1. AgAl3 (Pmmn): DFT (LDA) volume per atom 16 Å³/atom
2. TlNbOBr4 (C2): r2SCAN+rVV10 volume per atom 27 Å³/atom
3. TiZrTa2Si2 (I4mm): DFT-PBEsol volume per atom 17 Å³/atom
4. Ru2PdPtO8 (Immm): PET-OMat-S (machine-learned potential) volume per atom 11 Å³/atom
5. Mg2PdAg (P4/mmm): OFR2 volume per atom 16 Å³/atom
6. LiAlI4 (I-4), -1% biaxial strain in the (100) plane: hybrid DFT (HSE06) volume per atom 43 Å³/atom
7. ordered HfSiTe0.5Se0.5 (P4mm): DFT (r2SCAN) volume per atom 21 Å³/atom
8. Y2ZrN3 (I4/mmm): PET-OMAD-S (machine-learned potential) volume per atom 13 Å³/atom
9. Co2AlSi (Fm-3m), -0.8% biaxial strain in the (110) plane: HISS volume per atom 11 Å³/atom
10. NbTa2VC2 (Pm): PET-OMAD-S (machine-learned potential) volume per atom 13 Å³/atom
11. SrRhSn (P4/nmm): rMS-RPBEl volume per atom 26 Å³/atom
12. ordered KCsS0.5Se0.5 (P4mm): PET-OMat-S (machine-learned potential) volume per atom 42 Å³/atom
13. LiLaSTe (P3m1): rSCAN volume per atom 30 Å³/atom
14. CoNiRu4 (P4/mmm): MACE-MPA-0 (machine-learned potential) volume per atom 13 Å³/atom
15. SrMgZnGa2 (I-4m2), at 2 GPa: DFT (r2SCAN) volume per atom 21 Å³/atom
16. Zr3N4 (Fd-3m): optB86b-vdW volume per atom 14 Å³/atom [measured: Zr3N4 (I-43d): volume = 10.94 Å³/atom (diffraction)]
17. KYS2 (P-3m1): rMS-RPBEl volume per atom 27 Å³/atom [measured: KYS2 (R-3m): volume = 25.54 Å³/atom (293 K, diffraction)]
18. Ti3Al (I4/mmm): DFT (r2SCAN) volume per atom 17 Å³/atom [measured: Ti3Al (P63/mmc): volume = 16.72 Å³/atom (300 K, diffraction)]
19. Mn5Pt (Cmmm): DFT-PBEsol (remark: doubtful) volume per atom 12 Å³/atom
20. B2 PdCu (Pm-3m), at 8 GPa: SCAN volume per atom 13 Å³/atom [measured: PdCu (Pm-3m) at ambient pressure: volume = 13.34 Å³/atom (diffraction)]
21. ordered KCaI2.5Br0.5 (Amm2): DFT-PBEsol volume per atom 38 Å³/atom
22. Al3NPAs (Imm2), -0.5% uniaxial strain along [010]: LAK volume per atom 17 Å³/atom
23. CaCu4Tl (F-43m): DFT (r2SCAN) volume per atom 16 Å³/atom
24. GaAlAs2 (P3m1), +0.5% biaxial strain in the (0001) plane: SCAN volume per atom 23 Å³/atom